{"formula": "vacancy-ordered double perovskite K2OsBr6", "case": "+2% uniaxial strain along [111], other dimensions held", "xc": "DFT-r2SCAN", "mean distance to the closest neighbouring atom [angstrom]": 2.752, "shortest center-to-vertex distance in the Os coordination polyhedron [angstrom]": 2.493, "maximum first-shell bond length around osmium [angstrom]": 2.493}
{"formula": "Mo4Fe", "sg": "I4/m", "xc": "BLYP", "magnetic moment per atom [Bohr magnetons per atom]": 0.47}
{"formula": "V3Al", "sg": "Cmcm", "xc": "PET-OMAD-S (machine-learned potential)", "energy relative to the P63/mmc phase [meV atom⁻¹]": -60.91}
{"formula": "SnNi3", "sg": "I4/mmm", "xc": "r²SCAN+rVV10", "calculated Eg [eV]": 0.00, "observed": "SnNi3 (P63/mmc): band gap 0 eV (metallic, no gap)"}
{"formula": "Fe4Pt3Ni", "sg": "C2/m", "xc": "DFT-r2SCAN", "V/N [Å³/atom]": 13.3}
{"formula": "MgCd2F6", "sg": "P-31m", "xc": "DFT (LDA)", "remark": "doubtful: it relaxed to a cell whose proportions differ from the given one's by over 8%", "calculated minimum direct band gap [eV]": 3.909}
{"formula": "Sr2IrO4", "sg": "I4/mmm", "xc": "DFT-PBEsol", "remark": "doubtful", "elastic tensor component C44 [GPa]": 59.15, "isotropic Poisson ratio (VRH)": 0.315, "longitudinal wave speed cL in a polycrystal [km s⁻¹]": 5.583, "aggregate shear-wave velocity VS [km s⁻¹]": 2.899, "θD^el [K]": 405.0}
{"formula": "RuCo4NiPt2", "sg": "R-3m", "xc": "BEEF-vdW", "remark": "doubtful: it includes the strain energy of another functional's geometry", "formation energy from the elements [eV atom⁻¹]": 0.15}
{"formula": "rock-salt YSe", "sg": "Fm-3m", "xc": "DFT (LDA)", "elastic tensor component C44 [GPa]": 14.86, "isotropic Poisson ratio (VRH)": 0.322, "longitudinal wave speed cL in a polycrystal [km s⁻¹]": 4.838, "aggregate shear-wave velocity VS [km s⁻¹]": 2.478, "θD^el [K]": 292.0}
{"formula": "double perovskite Ba2ZnWO6", "xc": "DFT-r2SCAN", "V/N [Å³/atom]": 13.5, "observed": "volume 13.37 Å³/atom (diffraction)"}
{"formula": "Mn2CoSi", "sg": "F-43m", "xc": "rev-vdW-DF2+SOC", "remark": "doubtful", "magnetic moment per atom [Bohr magnetons per atom]": 0.75}
{"formula": "Pt5ZnP", "sg": "P4/mmm", "xc": "DFT-r2SCAN", "V/N [Å³/atom]": 15.0}